Calculated properties

We ran DFT-HSE06 on Sc2MoN4 (Fd-3m) and found that its calculated bandgap energy is 1.6 eV.
We ran r²SCAN+rVV10 on TlSrI3 (R-3, No. 148) and found that its ΔHf is -1.4 eV/atom.
We ran DFT-HSE06 on InGaTe5 (I-4, No. 82) and found that its calculated smallest direct gap is 1.54 eV.
When CsTe2O6 (R-3m) is calculated with DFT-HSE06, the calculated smallest direct gap is 1.53 eV. In experiments on it, the band gap is 1.36 eV (powder, diffuse reflectance).
We ran PBEsol, for the best-conducting or the mean polarisation on CaPd2Sn2 (P-4m2, No. 115) (wavelength: 633, thickness: 10) and found that its lowest plasmon energy for the most conductive or the average polarisation is 11.80 eV.
When BiH3F6 (R3, No. 146) is calculated with DFT-HSE06, the calculated smallest direct gap is 8.07 eV, the density ρ is 4.32 g/cm3 and the energy relative to the most stable decomposition products is 17 meV/atom.
We ran r²SCAN+rVV10 on CsBeCl3 (Pm-3m, No. 221) and found that its net spin moment is 0.0 μB per atom.
We ran DFT-PBE on LuTcMnAl (F-43m, No. 216) and found that its net spin moment is 0.0 μB per atom.
We ran r²SCAN+rVV10 on Sc3Be2Si2As (R-3m) and found that its net spin moment is 0.0 μB per atom.
We ran Boltzmann equation in PET-MAD, on a structure that the potential relaxed and DFT didn't on NaCa3I7 (P-1, No. 2) (temperature: 300) and found that its Tr(κL)/3 at 300 K (BTE, ML interatomic potential) is 0.50 W/m-K, its largest eigenvalue of the κl tensor at 300 K (MLIP + BTE) is 0.65 W/m-K, its lowest principal lattice thermal conductivity (LTC) at 300 K from a phonon BTE calculation with a machine learning potential (MLP) is 0.24 W/m-K, its lattice thermal conductivity anisotropy ratio κ_max/κ_min at 300 K (BTE, machine-learned potential) is 2.78, its average isotopically pure lattice thermal conductivity at 300 K (BTE, machine-learning potential) is 0.50 W/m-K and its mean ratio of phonon linewidth to phonon frequency at 300 K from the Boltzmann equation with MLIP force constants is 4.2 %.
We ran DFT-r2SCAN on AgBaTeF (P4/nmm, No. 129) and found that its ΔHf is -2.2 eV/atom.
We ran DD-r²SCANH with spin-orbit coupling on barium squarate (I-4m2, No. 119) and found that its DD-r²SCANH Eg(min. direct) − Eg(fundamental) is 0.00 eV.
We ran r²SCAN+rVV10 on Rb2KAg3As2 (R-3m) and found that its net spin moment is 0.0 μB per atom.
We ran DFT-r2SCAN on CsLiPb2Te3 (R3m, No. 160) and found that its ΔHf is -0.8 eV/atom.
We ran r²SCAN+rVV10 on Li2SrO2 (P-3m1) and found that its volume per atom is 12 A^3/atom.
We ran DFT-r2SCAN on LiMgNiBe3 (R3m, No. 160) and found that its frequency of the lowest-lying optic mode at the zone centre is 244 1/cm and its frequency of the highest optical mode at q = 0 neglecting LO–TO splitting is 595 1/cm.